{"formula": "orthorhombic MoSSe", "sg": "Pnnm", "case": "Br substituting for Se, 1 in 8", "xc": "LC-ωPBE", "remark": "doubtful", "theoretical largest energy gap near the Fermi level [eV]": 4.267, "experiment": "MoSSe (P3m1): optical gap 1.78 eV (film, 1 layer, 0 K, photoluminescence of the neutral exciton)"}
{"formula": "monoclinic beryllium mercury telluride Be2Hg5Te7", "sg": "Cm", "xc": "HSE06 hybrid DFT", "theoretical largest energy gap near the Fermi level [eV]": 0.352, "theoretical ε(lowest unoccupied) − ε(highest occupied) [eV]": 0.352}
{"formula": "orthorhombic scandium indium fluoride Sc2InF7", "sg": "Cmmm", "case": "neutral vacancy on the F sublattice (site 1 of 3), 30-atom cell", "xc": "HSE06 hybrid DFT", "theoretical largest energy gap near the Fermi level [eV]": 3.244, "theoretical ε(lowest unoccupied) − ε(highest occupied) [eV]": 1.135, "M_tot per cell [Bohr magnetons]": 1, "maximum spin magnetic moment on a single atom [Bohr magnetons]": 0.127}
{"formula": "Mg2Cd2ZnTe5", "sg": "I-4m2", "xc": "r2SCAN meta-GGA", "theoretical largest energy gap near the Fermi level [eV]": 1.815, "theoretical ε(lowest unoccupied) − ε(highest occupied) [eV]": 1.815}
{"formula": "monoclinic AlGa2PAs2", "sg": "C2", "case": "Mg substituting for Ga (next to 3 As and 1 P), 1 in 12", "xc": "r2SCAN meta-GGA", "theoretical largest energy gap near the Fermi level [eV]": 1.679, "theoretical ε(lowest unoccupied) − ε(highest occupied) [eV]": 0.000}
{"formula": "wolframite indium niobate", "case": "Bi substituting for In, 1 in 4", "xc": "HSE06 hybrid DFT", "theoretical largest energy gap near the Fermi level [eV]": 3.724, "theoretical ε(lowest unoccupied) − ε(highest occupied) [eV]": 3.724}
{"formula": "orthorhombic MgGeN2", "sg": "Pna21", "case": "Bi substituting for Mg, 25% Bi", "xc": "WC", "theoretical largest energy gap near the Fermi level [eV]": 1.046, "theoretical ε(lowest unoccupied) − ε(highest occupied) [eV]": 0.000, "experiment": "MgGeN2 (Pna21): band gap 4.28 eV (film, optical transmittance)"}
{"formula": "B4 magnesium selenide", "case": "Ga substituting for Mg, 1 in 24", "xc": "r2SCAN meta-GGA", "theoretical largest energy gap near the Fermi level [eV]": 2.258, "theoretical ε(lowest unoccupied) − ε(highest occupied) [eV]": 0.265, "experiment": "undoped MgSe (zinc blende, F-43m): band gap 4.05 eV (300 K)"}